BiBa$_2$SbO$_6$ (space group R-3) by r²SCAN+rVV10 → cell volume per atom 15.6 Å³/atom [experiment: volume 15.66 Å³/atom (diffraction)]
SrLaPt$_8$B$_2$ (strontium lanthanum platinum boride) (space group P6/mmm) by DFT-r2SCAN → cell volume per atom 16.6 Å³/atom